First-principles data

Zn2AuCdY4 [Pmm2] (1 + 1 superlattice) was studied in MACE-MPA-0 (machine-learned potential), where its bulk modulus B equals 61 GPa. Lu2H2ClI3 [P3m1] was studied in HSE06+D3, where its mean atomic volume equals 24.4 Å³ per atom. Within hybrid DFT (HSE06), MgCaGeSiN4 [I-4] (1 + 1 superlattice) is found to have a mean atomic volume of 11.7 Å³ per atom. Within TM, WTi [Pm-3m] is found to have an electronic density of states near the Fermi level (within about 0.4 eV) of 1.521 states/eV per atom. Cu2Pd3Sb [Cmmm] was studied in DFT-PBEsol, where its bulk modulus B equals 169 GPa. In2SeSH2 [P1] (1 + 1 superlattice) was studied in PET-OMAD-S+D3(BJ) (machine-learned potential) (remark: doubtful: it relaxed to a cell whose proportions differ from the given one's by over 8%), where its enthalpy of formation equals -0.31 eV atom⁻¹. ZrAuGa [P63/mmc] was studied in mBEEF, where its electronic density of states near the Fermi level (within about 0.4 eV) equals 0.619 states/eV per atom. Mg2C [Fm-3m] was studied in B3LYP, where its lowest photon energy hν with α ≥ 10 μm⁻¹ equals 3.529 eV, its reflectivity at 589 nm equals 22.13 %, its refractive index at 589 nm equals 2.777, its extinction coefficient k at 589 nm equals 0.000, its refractive index at 193 nm equals 1.686 and its extinction coefficient k at 193 nm equals 1.512. Within DFT (r2SCAN), BiBa2SbO6 [Cm] (2 + 2 superlattice) is found to have an enthalpy of formation of -2.24 eV atom⁻¹. AgCuNb10 [Cmmm] (1 + 1 superlattice) was studied in DFT (r2SCAN), where its electronic density of states near the Fermi level (within about 0.4 eV) equals 0.960 states/eV per atom. Within DFT (r2SCAN), ordered Cs0.5Rb0.5BrCl2 [P-3m1] (3 + 3 superlattice) is found to have an enthalpy of formation of -1.28 eV atom⁻¹. rock-salt InAs was studied in DFT (r2SCAN), where its mean atomic volume equals 23.0 Å³ per atom. In experiments on InAs (F-43m), the volume is 27.79 Å³/atom (diffraction).